DFT results

compound	symmetry	system	method	remark	result	measured
PbSrSiGeO6	Pmmm, No. 47	-	PBE	-	me* 0.21 m_0	-
ordered In0.5Ga0.5Se	-	neutral Se vacancy defect (v_Se) (next to 3 Ga) in a sheet, +2% in-plane biaxial strain, 36-atom supercell	PBEsol	doubtful	E_vac − E_VBM 5.46 eV	-
In3AsSb2	I-4m2, No. 119	-	LAK	doubtful: it includes the strain energy of another functional's geometry	formation energy -0.33 eV per atom	-
Sn3Ge2SiN8	Pm	S substituting for N (site 1 of 8), 6.25% S	HSE06	-	theoretical widest gap in the density of states around EF 0.825 eV; theoretical electronic gap between occupied and empty levels 0.393 eV; total magnetization of the cell 0.996 μB; largest local spin magnetic moment μ_spin 0.189 μB	-
alpha-iron	-	-	PET-OMat-S (machine-learned potential)	-	atomic volume 11.4 Å3/atom	volume 11.64 Å³/atom (10 K, diffraction)
MgAgAs-type SnAuSc	-	(110) face, film thickness 4.5 Å	PBEsol	-	theoretical VBM–CBM gap 0.33 eV	-
tin monoxide	-	F-for-O substitution (F_O) in a sheet, F doping level: 5.56%	PBE	-	vertical height h between the lowest and highest atoms 2.473 angstrom; average of the 4 shortest interatomic distances from the doping site 2.417 angstrom; change in the in-plane area per atom -0.158 %	-
tin copper oxide SnCuO2	P4/nmm, No. 129	(100) face, film thickness 3.8 Å	PBEsol	-	work function Φ 4.48 eV	-